Calculated properties

| compound | space group | case | observed | theory | remark | result |
|---|---|---|---|---|---|---|
| orthorhombic CeZr2O6 | Pca2_1 | - | - | r2SCAN meta-GGA | - | calculated smallest direct band-gap energy Eg,dir 2.12 eV |
| rhombohedral TlIBr2 | R-3m | - | - | r²SCAN, of the electrons alone | - | double refraction 0.758; index of refraction 2.342 |
| ErGa4 | Cmmm | - | - | r2SCAN meta-GGA | 4f moments left out | total magnetic moment per atom 0.00 μ_B/atom |
| trigonal Be2ZrN2 | P-3m1 | - | - | r²SCAN+rVV10 | - | E_f -1.27 eV/atom |
| trigonal PdAuBi2 | P-3m1 | - | - | anisotropic Eliashberg theory in PBEsol | - | anisotropic Eliashberg Tc 0.7 K |
| orthorhombic NbRhP | Pnma | - | - | r²SCANh | - | atomic volume 14.0 A^3/atom |
| monoclinic Hf5Ni5Al3Sb2 | C2 | - | - | r2SCAN meta-GGA | - | total magnetic moment per atom 0.00 μ_B/atom |
| DyMg4CuAg4 | P4mm | - | - | PBEsol, at 300 K with vibrations | - | PBEsol volume at 300 K including vibrational effects 18.56 A^3/atom |
| orthorhombic Tl2P2S6 | Immm | - | volume 24.65 Å³/atom (diffraction) | optB86b-vdW | - | atomic volume 24.2 A^3/atom |
| tetragonal K2BaMgPt | P4/nmm | - | - | r2SCAN meta-GGA | - | E_f -0.43 eV/atom |
| KSrAu2Sb2 | P-3m1 | pair: K Sr | - | PET-MAD, in a cluster expansion on structures that the potential relaxed and DFT didn't | - | disordering temperature from a cluster expansion fitted to a machine-learning potential 829 K; onset temperature of the fully disordered phase (ML-potential cluster expansion) 846 K; fraction of antisite defects at 1000 K (ML potential cluster expansion) 50 %; ordering energy ΔE_ord (CE trained on ML potential energies) 16 meV/atom |
| monoclinic ThHfO4 | C2/c | - | - | r2SCAN meta-GGA | - | total magnetic moment per atom 0.00 μ_B/atom |
| BaSrO2 | R-3m | - | - | HSE06 hybrid DFT | - | calculated bandgap 4.00 eV |
| Tl2PoO3 | Pnma | - | - | r²SCAN+rVV10 | - | total magnetic moment per atom 0.00 μ_B/atom |
| triclinic C4H5O2N3 | P1 | - | volume 9.69 Å³/atom (105 K, diffraction) | r²SCAN+D4 | - | atomic volume 9.3 A^3/atom |
| Sc2SbCl2 | P-3m1 | - | - | r²SCAN+rVV10 | - | total magnetic moment per atom 0.00 μ_B/atom |
| GaAl2 | I4/mmm | - | - | r2SCAN meta-GGA | - | total magnetic moment per atom 0.00 μ_B/atom |
| trigonal CsCu3Te2 | P-3m1 | - | - | r²SCAN+rVV10 | - | atomic volume 33.0 A^3/atom |
| AgPO3 | P212121 | no spin | - | r²SCAN+rVV10 | - | mass per unit volume 4.84 g/cm3; atomization energy per atom 4.76 eV/atom |
| GaSeCl | Pca21 | - | - | HSE06+D3 | - | E_f -0.99 eV/atom |
| tetragonal LiPb2Br5 | I4/mcm | - | - | r²SCAN+rVV10 | - | frequency of the lowest Γ-point optical mode -12 cm^-1; highest zone-centre vibrational frequency including the LO shift 412 cm^-1 |
| orthorhombic Ba(OH)F | Imm2 | - | - | r²SCAN+rVV10 | - | atomic volume 15.9 A^3/atom |
| Ca4SiO6 | R-3c | element: Ca | - | r²SCAN, harmonic | - | single-axis r.m.s. atomic displacement √⟨u²⟩ of Ca at T = 298 K (r2SCAN meta-GGA) 0.075 Å |
| orthorhombic MgCdGeSe4 | Pnma | - | - | r2SCAN meta-GGA | - | E_f -0.76 eV/atom |
| monoclinic Th2SeS2 | C2/m | - | - | r²SCAN, for the best-conducting or the mean polarisation | above a zero of ε1 at 0.64 eV that is too damped to count | energy ħω_pl of the lowest plasma resonance (highest-conductivity or mean polarisation) 13.12 eV |
| monoclinic CaY2Te4 | P2/m | - | - | r²SCAN+rVV10 | - | atomic volume 34.3 A^3/atom |
| monoclinic KSbS2 | C2/c | - | - | r²SCAN+rVV10 | - | shear modulus of elasticity 9.2 GPa; E 24.2 GPa |
| Na4Ti4SnO12 | P3 | - | - | r2SCAN meta-GGA | - | total magnetic moment per atom 0.00 μ_B/atom |
| rhombohedral Ba2OS | R-3m | - | - | HSE06 hybrid DFT | - | calculated smallest direct band-gap energy Eg,dir 3.18 eV |
| orthorhombic LiTlO | Pmmn | - | - | rev-vdW-DF2 | - | atomic volume 16.9 A^3/atom |
| CrTiO5 | P4/n | start: r²SCAN | - | GW (G₀W₀@r²SCAN) | - | calculated bandgap 2.90 eV |
| monoclinic SnIrSe | P2_1/c | - | - | r2SCAN meta-GGA | - | mass per unit volume 10.59 g/cm3; decomposition energy ΔEd (compound minus competing phases) 11 meV/atom; atomization energy per atom 4.74 eV/atom |